Computed values

tetragonal perovskite TiBaO₃ by revPBE → computed energy gap 1.76 eV [measured: band gap 3.3 eV (perovskite, approximate)]
Mg2MnVO6 [P4/mmm] by DFT-PBE → net magnetization 0.26 μ_B/atom
HfSe₂ [P2₁/c], biaxially strained by -2% in the (100) plane by DFT-PBEsol → computed energy gap 0.50 eV [measured: unstrained HfSe2 (P-3m1): band gap 1.1 eV]
TiTa2NbCo8 [R3m], -1.6% uniaxial strain along [0001] by r2SCAN+rVV10 → DOS within ~0.4 eV of E_F 1.097 states/eV per atom, electron spin polarization in an energy window around E_F 0.40 %, largest on-site spin moment 1.469 μB
FeVN2 [R-3m] by MACE-MPA-0 (machine-learned potential) (remark: doubtful: it relaxed to a cell whose proportions differ from the given one's by over 8%) → mean atomic volume 8.4 Å³/atom
Ge2SSe [P21/m], +0.75% uniaxial strain along [010] by rev-vdW-DF2 → hole eff. mass (directional harmonic avg.) 0.465 m0, elastic strain energy 0.191 meV per atom, axial stress under uniaxial loading (tensile positive) 0.382 GPa
PdCo [Pmmn] by DFT-PBEsol → mean atomic volume 12.7 Å³/atom
defect chalcopyrite ZnGa2S4 [I-4] by DFT-PBE → hole eff. mass (directional harmonic avg.) 0.469 m0
Al2Cu [P-3m1], +4.5% biaxial strain in the (11-20) plane by DFT-PBEsol → out-of-plane strain normal to (112̄0) -3.696 %
Al₂Ga₂InN₅ [R3m], uniaxial strain ∥ [11̄00]: +3% by DFT-PBEsol → lattice constant a 3.273 Å, cell parameter along the c axis 39.48 Å, D_calc 5.251 g cm⁻³, average nearest-neighbor distance ⟨d_NN⟩ 1.935 Å, shortest Al–X distance (X in the first shell) 1.864 Å, maximum first-shell Al–neighbour separation r_max 1.973 Å
zinc-blende ZnO by DFT-PBE → lattice constant a 4.613 Å, D_calc 5.508 g cm⁻³, average nearest-neighbor distance ⟨d_NN⟩ 1.997 Å [measured: a = 4.47 Å (zinc-blende); ZnO (zincite, P63mc): density 5.66 g/cm³ (293 K)]
TiCsCl₃ [P6₃/mmc], biaxially strained by -0.5% in the (0001) plane by vdW-DF-cx (remark: doubtful: the k-mesh, or the interpolation on it, may be too coarse) → net magnetization 0.23 μ_B/atom
InTi [P4/mmm], keeping the TiAl lattice by DFT-PBEsol (remark: without LO-TO splitting) → highest-frequency Γ mode without LO–TO splitting 316 cm^-1
Nb₂AlScO₈ [C222] by DFT-HSE06 → computed energy gap 3.13 eV
Heusler Pd₂MnSb [Fm3̄m] by DFT-PBEsol → D_calc 10.03 g cm⁻³, average nearest-neighbor distance ⟨d_NN⟩ 2.757 Å, lattice constant a 6.366 Å, average distance from the Pd site to its 8 nearest neighbors 2.757 Å [measured: a = 6.42 Å (L2_1 Heusler)]
GaAlTl₂Se₂Te₂, atomically thin sheet by DFT-PBE (remark: doubtful) → ionization potential (IP) 5.45 eV
Hf₂SSeTe₂ [P3m1], P3m1 atomic arrangement with 30% mixed pairs by PBE+D3(BJ) → D_calc 7.788 g cm⁻³, average nearest-neighbor distance ⟨d_NN⟩ 2.707 Å, lattice constant a 3.754 Å, cell parameter along the c axis 25.27 Å
GaIn₂Sb₃ [Imm2] by PET-OMAD-S+D3(BJ) (machine-learned potential) → θ_D^el 201.9 K
CsYHgSe3 [Cmcm], -1% biaxial strain in the (001) plane by DFT (LDA) → computed energy gap 1.36 eV [measured: unstrained CsYHgSe3 (Cmcm): band gap 2.54 eV (single crystal, (001) face, single-crystal optical absorption)]
ordered W₀.₅Mo₀.₅O₃ [P42₁2] by DFT-PBEsol → electron band mass 0.20 m0
Sn₂SrNaO₆ [Cmmm] by DFT (LDA) → mean atomic volume 12.7 Å³/atom
CaSO₄ [F4̄3m], uniaxial strain ∥ [001]: -0.5% by DFT-PBEsol → mean atomic volume 25.2 Å³/atom [measured: unstrained CaSO4 (Cmcm): volume 12.73 Å³/atom (diffraction)]
ordered Hf₀.₂₅Ti₀.₇₅O₂ [P2], biaxially strained by +1% in the (001) plane by GFN1-xTB (tight binding) (remark: doubtful) → electron band mass 4.45 m0
KLaTi2O6 [P4/mmm], +1.2% shear strain between [100] and [001] by DFT-PBEsol (remark: without LO-TO splitting) → highest-frequency Γ mode without LO–TO splitting 736 cm^-1
Tl₆TeO₆ [R3̄], uniaxial ε_[11̄00] = +2.25%, ε_⊥ = 0 by DFT-PBE → average nearest-neighbor distance ⟨d_NN⟩ 2.174 Å, shortest O–X distance (X in the first shell) 1.973 Å, maximum first-shell O–neighbour separation r_max 1.981 Å
SnWS3Se [P3m1] by rev-vdW-DF2 → formation energy -0.38 eV atom⁻¹
L10 FeNi [P4/mmm], -2% uniaxial strain along [110] by DFT (LDA) → mean atomic volume 10.3 Å³/atom [measured: unstrained FeNi (P4/mmm): volume 11.49 Å³/atom (diffraction)]
SnNbBa₂O₆ [P4/mmm] by DFT-PBE → lattice constant a 4.193 Å, cell parameter along the c axis 8.445 Å, D_calc 6.513 g cm⁻³, average nearest-neighbor distance ⟨d_NN⟩ 2.231 Å, shortest Nb–X distance (X in the first shell) 1.964 Å, maximum first-shell Nb–neighbour separation r_max 2.096 Å
KLiTe [P4/nmm], +3% biaxial strain in the (001) plane by HSEsol → computed energy gap 3.21 eV
NaIO₂H₂ [Cmcm] by SevenNet-0 (machine-learned potential) (remark: doubtful: it relaxed to a cell whose proportions differ from the given one's by over 8%) → lowest optical phonon frequency at Γ (imaginary shown as negative) -63.88 cm^-1
AlB₄N₄P [R3m] by DFT-PBE → lattice constant a 2.823 Å, cell parameter along the c axis 34.86 Å, D_calc 3.255 g cm⁻³, average nearest-neighbor distance ⟨d_NN⟩ 1.634 Å
Zn₆CN₂Te [Pmn2₁] by PET-MAD-S 1.6 (machine-learned potential) → bulk elastic modulus 23 GPa